First-principles data

Q: What does r²SCAN give for WAu₄ (#87) (uniaxially strained by +2% along [100], zero transverse strain)?
A: The N(E) within ~0.2 eV of E_F is 0.929 states/eV per atom, the E_strain is 4.575 meV per atom and the σ (uniaxial, tension positive) is 4.195 GPa.

Task: estimate the WC result for α-Sn (Fd-3m).
Answer: volume per atom 34.9 A^3/atom
In the lab, it shows a volume of 34.19 Å³/atom (diffraction).

Task: estimate the GGA-PBEsol result for OsGaO₄ (#14) ((100) in-plane biaxial strain of -0.5%).
Answer: N(E) within ~0.4 eV of E_F 0.556 states/eV per atom, E_strain 0.794 meV per atom and mean biaxial stress (tension positive) -2.094 GPa

Task: estimate the r²SCAN result for BeTl₂TiTe₄ (#42).
Answer: formation energy from the elements -0.47 eV/atom

Q: What does LDA give for CTe2 (P42/mnm) (at 2 GPa)?
A: The volume per atom is 27.7 A^3/atom.

Q: What does GGA-PBEsol give for CeAgCd (#189) (in the unit cell of CeCuCd)?
A: The N(E) within ~0.2 eV of E_F is 2.190 states/eV per atom.

Task: estimate the M11 result for Ba2HfSTe2Se (Immm) (-0.8% biaxial strain in the (010) plane).
Answer: theoretical direct gap E_g,dir 5.366 eV

Task: estimate the r²SCAN result for TaTi₅Pt₂ (#115).
Answer: formation energy from the elements -0.68 eV/atom

Task: estimate the r²SCAN result for AuCu2GeTe4 (P1).
Answer: formation energy from the elements -0.11 eV/atom

Task: estimate the SevenNet-l3i5 (machine-learned potential) result for NaLi₂Ba₃SbBi₂ (#44).
Answer: bulk elastic modulus 27 GPa

Q: What does GGA-PBEsol give for YGa₂ (#141)?
A: The volume per atom is 20.3 A^3/atom.
Experimentally, YGa2 (P6/mmm) has a volume of 21.10 Å³/atom (diffraction).

Task: estimate the GGA-PBEsol result for LaCu₆As₂ (#123).
Answer: volume per atom 15.2 A^3/atom